crystal, space group, system, experiment, method, remark, result
orthorhombic WNb₂, "Fmmm, #69", -, -, SevenNet-0 (machine-learned potential), -, E_form -0.10 eV/atom
orthorhombic ThOs₂B₂, "Fddd, #70", "(010) biaxial strain, ε = +0.5%", -, SevenNet-l3i5 (machine-learned potential), -, lowest ω_opt(Γ) (< 0 if imaginary) 51.26 cm⁻¹
Nowotny–Juza LiZnP, -, uniaxially strained by +0.75% along [110], unstrained LiZnP (F-43m): volume 16.08 Å³/atom (diffraction), SCAN, -, V/N 15.5 Å^3/atom
CoCl2, P-3m1, on the lattice of CoBr2, "unstrained CoCl2 (R-3m): optical gap 3.35 eV (single crystal, charge-transfer absorption edge)", HSE06 hybrid DFT, -, calculated electronic band gap 4.23 eV
rhombohedral LaScAl₂O₆, "R32, #155", -, -, DFT-LDA, -, direction-averaged hole mass mh (harmonic mean) 0.968 m0
tetragonal Ca₂TiSnO₆, "P4/mmm, #123", -, -, r2SCAN+rVV10, -, direction-averaged hole mass mh (harmonic mean) 1.171 m0
hexagonal La₂O₂S, -, -, -, DFT (PBE), without LO-TO splitting, highest optical phonon frequency at Γ 393 cm⁻¹
tetragonal LaNi₂Sn₂, "I4/mmm, #139", at p = 2 GPa, "LaNi2Sn2 (CeAl2Ga2 type, I4/mmm) at ambient pressure: a = 4.461, c = 10.19 Å", r2SCAN meta-GGA, -, cell length a 4.439 Å; length of lattice vector c 10.36 Å; density 8.030 g/cc; mean nearest-neighbor separation 2.682 Å; minimum distance from Sn to its nearest neighbors 2.500 Å; longest Sn bond length in the first coordination shell 2.500 Å
monoclinic TiNbVN₃, "C2/m, #12", -, -, MACE-MPA-0 (machine-learned potential), -, V/N 9.7 Å^3/atom
rhombohedral GeBi₂Te₄, "R3̄m, #166", at p = 4 GPa, -, rVV10, -, lowest ω_opt(Γ) (< 0 if imaginary) 36.97 cm⁻¹
monoclinic Sn₄S₂TeSe, "Pm, #6", "(001) biaxial strain, ε = -2.4%", -, HSE06@PBE, -, calculated electronic band gap 0.44 eV
tetragonal NaLaSn₂O₆, "P4/mmm, #123", -, -, DFT (PBE), -, V/N 13.6 Å^3/atom